Crystal & Space group & Case & Method & Remark & Volume [Å³ per atom] & expt. \\
\hline
orthorhombic CH$_{3}$Cl & Cmc2$_{1}$ & under 6 GPa pressure & r²SCAN+D3(BJ) & - & 8.8 & - \\
alpha-cristobalite SiO2 & P41212 & - & WC & - & 14.9 & volume 14.35 Å³/atom (diffraction) \\
tetragonal TiMn$_{2}$Fe$_{5}$ & I4/mmm & ε$_{biax}$ = +3% in the (001) plane & SevenNet-l3i5 (machine-learned potential) & - & 11.6 & - \\
trigonal Mg$_{3}$Pd$_{4}$Ga$_{2}$ & P-3m1 & ε$_{biax}$ = -1.2% in the (0001) plane & MACE-MPA-0 (machine-learned potential) & - & 15.6 & - \\
trigonal SrAlGeH & P3m1 & - & rev-vdW-DF2 & - & 19.7 & - \\
orthorhombic TaMnIr$_{2}$ & Pmmm & ε$_{biax}$ = +0.75% in the (001) plane & GGA-PBEsol & not the ground state & 14.3 & - \\
GeSiO4 & Cmmm & - & GGA-PBEsol & - & 8.6 & - \\
tetragonal Ti$_{3}$Mo$_{2}$Ru$_{5}$ & P4/mmm & - & r²SCAN & - & 14.5 & - \\